DFT results

HSE12 run on CaSr₅O₆ (space group C2/m) finished: calculated direct band gap = 5.403 eV
PET-OMat-S (machine-learned potential) run on RhSi₃As₂ (space group P1), nickel atom occupying a rhodium lattice site (Ni_Rh) (site 1 of 2), 1 of 6 replaced finished: substitutional energy = 1.05 eV
GGA-PBEsol run on NiCoCr₁₆ (space group C2/m) finished: E_form = 0.09 eV atom⁻¹
HISS run on wurtzite-derived Mg₂PN₃, palladium atom occupying a magnesium lattice site (Pd_Mg), 1 of 12 replaced finished: calculated widest DOS gap near the Fermi level E_F = 3.324 eV, calculated gap between the highest occupied and lowest unoccupied levels = 3.324 eV; vs observed: undoped Mg2PN3 (Cmc21): band gap = 5.0 eV (powder, diffuse reflectance)
rev-vdW-DF2 run on ZnIr₇ (space group Fm3̄m), neutral carbon interstitial defect (Cᵢ), 32-atom supercell, Ir-rich conditions (remark: doubtful: it includes the strain energy of another functional's geometry) finished: E_form = 1.67 eV
r²SCAN run on Au₂ScYGe₂ (space group P3m1), silver atom occupying a gold lattice site (Ag_Au) (7-fold site), 1 of 8 replaced finished: substitutional energy = 0.80 eV
LDA run on ScRuAl5 (space group P4/mmm), Co substituting for Ru, 1 in 4 finished: density of electronic states g(E) within roughly 0.4 eV on either side of the Fermi level = 0.363 states/eV per atom
HSE06 run on Zn₄BeTe₅ (space group Cm) finished: calculated energy band gap = 2.51 eV
r2SCAN+D3(BJ)-ATM run on Ra₂TeF₂ (100) surface (space group I4/mmm), 6.6 Å thin film finished: electron work function = 2.79 eV
HSE06 run on TaSrF₇ (010) surface (space group P2₁/m), 10.8 Å thin film finished: calculated direct band gap = 7.511 eV
HSEsol run on Pd₆ZrSb (space group P4/mmm) finished: density of electronic states g(E) within roughly 0.4 eV on either side of the Fermi level = 0.334 states/eV per atom
r2SCAN+D3(BJ)-ATM+SOC run on PtCu2 (space group P-3m1), (10-10) surface, 9.2 Å film finished: specific surface energy = 2.12 J/m²
r²SCAN run on YLaMg₄ (space group F4̄3m), indium atom occupying a magnesium lattice site (In_Mg), 1 of 32 replaced finished: cell length a = 8.659 angstrom, average distance from the impurity site to the 6 nearest atoms = 3.061 angstrom, atomic volume change ΔΩ/Ω_0 = -0.360 %
HSE06 run on AlV₈Ge₂ (001) surface (space group C2/m), 5.6 Å thin film finished: density of electronic states g(E) within roughly 0.2 eV on either side of the Fermi level = 0.571 states/eV per atom
GGA-PBEsol run on lithium thioindate (100) surface (space group Pna2₁), 6.9 Å thin film finished: electron affinity = 4.16 eV
LDA run on Al₂Ga₆As₇Sb (space group Pmm2), selenium atom occupying an arsenic lattice site (Se_As) (site 3 of 4), 1 of 14 replaced finished: calculated widest DOS gap near the Fermi level E_F = 0.274 eV, calculated gap between the highest occupied and lowest unoccupied levels = 0.000 eV
r²SCAN run on GaIn₂P₃ (space group R3), neutral phosphorus on the gallium site (P_Ga) (site 2 of 2), 24-site supercell, all Δμ = 0 relative to the elemental phases finished: E_form = 2.98 eV
HSE06 run on In₂ZnLaMg (100) surface (space group I4̄m2), 6.7 Å thin film finished: density of electronic states g(E) within roughly 0.2 eV on either side of the Fermi level = 0.502 states/eV per atom
r²SCAN run on Ga₃Ag₂Ba (space group P6/mmm) finished: calculated energy band gap = 0.00 eV
HSE06 run on Ni₂CoTiSi₂ (001) surface (space group P2₁/m), 13.9 Å thin film finished: electron work function = 4.52 eV
optPBE-vdW run on Au₃Mn (0001) surface (space group P6₃/mmc), 7.0 Å thin film (remark: not the ground state) finished: net spin moment = 1.17 μB per atom
GGA-PBEsol run on Sn₃Pt₂ (space group P6₃/mmc), gallium atom occupying a tin lattice site (Ga_Sn) (10-fold site), 16.7% Ga doping finished: density of electronic states g(E) within roughly 0.4 eV on either side of the Fermi level = 0.311 states/eV per atom
r²SCAN run on VMo4Ge3 (space group I4/mcm), (101) surface, 4.3 Å film finished: specific surface energy = 1.70 J/m²
MGGAC run on TiNi (space group P2₁/m) finished: density of electronic states g(E) within roughly 0.2 eV on either side of the Fermi level = 0.519 states/eV per atom, average electron speed at the Fermi level = 2.612 10⁵ m/s